PBE0@PBE gives tetragonal LuTaO4 (lutetium tantalate) (P-4m2, no. 115) a theoretical E_gap of 5.2 eV.

PET-OMat-S (machine-learned potential) gives C49 titanium disilicide ((001) biaxial strain, ε_∥ = +1.5%, ε_⊥ = 0) a strain energy of 5.503 meV/atom and a direction-averaged in-plane stress σ_ip (positive for tension) of 3.958 GPa.

PBEsol predicts that monoclinic ordered Ge0.25Si0.75 (Cm, no. 8) (uniaxial strain ∥ [100]: +0.75%) has a cell parameter a of 20.34 Å, a lattice parameter b of 3.883 Å, a c-axis length of 6.735 Å, a theoretical density of 3.122 g cm⁻³, an average nearest-neighbor distance of 2.368 Å and a shortest Si–X distance (X in the first shell) of 2.353 Å.

rev-vdW-DF2 predicts that trigonal CuGe2SnTe5 (P3m1, no. 156) has a heat of formation of -0.1 eV atom⁻¹.

PBE gives rhombohedral RuPbAs2 (R3m, no. 160) (at p = 4 GPa) a cell volume per atom of 25 A^3/atom.

optB88-vdW gives LuAlO3 (R32) a cell volume per atom of 11 A^3/atom.

LDA gives cubic SnAg3 (Fm-3m, no. 225) a cell volume per atom of 18 A^3/atom. In the lab, SnAg3 (Pmmn) shows a volume of 18.49 Å³/atom (diffraction).

PBE+D3(BJ) predicts that PtS2 (P-3m1) (-1.6% uniaxial strain along [1-100]) has a cell volume per atom of 17 A^3/atom. In experiments on unstrained PtS2 (P-3m1), the volume is 18.26 Å³/atom (diffraction).

PBEsol predicts that tetragonal AlYN2 (P-4m2, no. 115) has a theoretical density of 4.309 g cm⁻³, an average nearest-neighbor distance of 2.025 Å, a cell parameter a of 3.405 Å, a c-axis length of 4.783 Å and a mean distance between the aluminum site and the 4 closest atoms of 1.962 Å.

TPSS gives tetragonal La2O2Te (lanthanum oxytelluride) (I4/mmm, no. 139) ((001) biaxial strain, ε_∥ = +2%, ε_⊥ = 0) a theoretical E_gap of 2.0 eV.

HSE06@PBE gives NaLiSb2F12 (R-3m) a theoretical E_gap of 7.4 eV.

r2SCAN predicts that tetragonal SiC (silicon carbide) (I-4m2, no. 119) ((001) biaxial strain, ε_∥ = +2%, ε_⊥ = 0) has a DOS near E_F (about ±0.2 eV) of 0.256 states/eV per atom and a direction-averaged in-plane stress σ_ip (positive for tension) of 6.128 GPa.

r2SCAN gives NbRu2IrO8 (Imm2) a theoretical E_gap of 0.0 eV.

rev-vdW-DF2 predicts that CdCl2-type nickel(II) chloride (R-3m, no. 166) (biaxially strained by +2% in the (0001) plane) (remark: without LO-TO splitting) has a highest phonon wavenumber at q = 0 (without LO–TO splitting) of 257 1/cm.

MACE-MPA-0 (machine-learned potential) predicts that SrScZnTaO6 (F-43m) has a cell volume per atom of 13 A^3/atom.

PBEsol gives Mg3CdO4 (Cm) a theoretical direct band gap of 1.504 eV.